Simulation summary

formula, symmetry, system, measured, method, remark, result
In7Ga8SbP16, "C2, no. 5", without spin polarization, -, r²SCANh, -, calculated electronic band gap 0.77 eV
LaCuO3, "R-3c, no. 167", -, volume 11.54 Å³/atom (diffraction), HSE06, -, volume per atom 11.4 Å3/atom
NiAl5O9, "Cc, no. 9", -, -, r²SCAN+U, -, volume per atom 8.6 Å3/atom
TiTa4Re4Os(11-20) surface, "R-3m, no. 166", -, -, r2SCAN, -, surface formation energy 3.37 J/m^2
NaPbIrI6(0001) surface, "P312, no. 149", -, -, r2SCAN, -, ionisation energy 5.87 eV
Na2HgTe, "Fm-3m, no. 225", -, -, r²SCAN+rVV10, -, bulk modulus K 25 GPa
La4Ni3Pt, "Pmm2, no. 25", -, -, r2SCAN, -, density 8.21 g/cm3; decomposition energy (negative if stable) 7 meV per atom; cohesive energy 4.93 eV per atom; density of states at the Fermi level 0.76 per eV per atom
TlAl7Cr7SnSb8O48, "C2, no. 5", -, -, r²SCAN+U, -, density 5.87 g/cm3; decomposition energy (negative if stable) 44 meV per atom
K3SrTeBr3, "P4/mmm, no. 123", -, -, r²SCAN+rVV10, -, volume per atom 35.6 Å3/atom
Mg3BN3 (magnesium boron nitride), "P6_3/mmc, no. 194", -, -, r²SCAN+rVV10, -, shear modulus 40 GPa; modulus of elasticity in tension 108 GPa
Ca2Bi2O7, "P3_121, no. 152", -, -, r2SCAN, no self-trapped carrier was found, electron self-trapping energy 0.00 eV
AlSi4C4N(010) surface, "Pmn2_1, no. 31", slab: large, -, the study of adsorption in HSE06+D4 (starting from r²SCAN's structures), -, ΔE_ads of O (HSE06-D4) 1.39 eV; ΔE_ads of S (HSE06-D4) -0.38 eV; E_ads(O) − E_ads(S) (HSE06+D4) 1.77 eV
Se5S, P1, (100) surface, -, r²SCAN+rVV10, -, surface formation energy 0.17 J/m^2
Mn3In3HfSbO12, "R3, no. 146", -, -, r²SCAN+U, -, volume per atom 12.7 Å3/atom
Cu3Zn2Al, "P-3m1, no. 164", -, -, r2SCAN, -, total magnetic moment per atom 0.00 Bohr magnetons per atom
AgInGa14O24, "P1, no. 1", -, -, r²SCANh, -, heat of formation -1.93 eV per atom
BaCa2H5F, "P-62m, no. 189", -, -, HSE06, -, calculated electronic band gap 4.18 eV
Sr4O3(O2), "P4/mmm, no. 123", -, -, HSE06, -, calculated minimum direct energy gap 3.96 eV; calculated SOC-corrected band gap 3.92 eV
Ti2Ru4SnSi(113) surface, "P4/mmm, no. 123", -, -, r2SCAN, -, surface formation energy 2.52 J/m^2
CaPtSn, P-62m, (10-10) surface, -, r2SCAN, -, work function Φ 3.05 eV
SrMgPI, P3m1, Rb on Sr's site, -, "r²SCAN, against HSE06's band edges", -, "acceptor ionization energy 0.66 eV; trap depth of the deepest defect level, relative to the nearest band edge 0.66 eV; peak position of the acceptor luminescence band 1.73 eV; classical carrier capture barrier ΔEb 1.63 eV"
Ir10Au22Be15, "Pm, no. 6", -, -, r2SCAN, -, density 16.28 g/cm3; decomposition energy (negative if stable) 41 meV per atom; cohesive energy 4.62 eV per atom; density of states at the Fermi level 0.23 per eV per atom
NaY2S3(01-12) surface, "P-3m1, no. 164", -, -, r2SCAN, -, work function Φ 2.72 eV
Pt5Ag3Ga2, "P-6m2, no. 187", -, -, revTPSS, -, density 14.27 g/cm3; density of states at the Fermi level 0.46 per eV per atom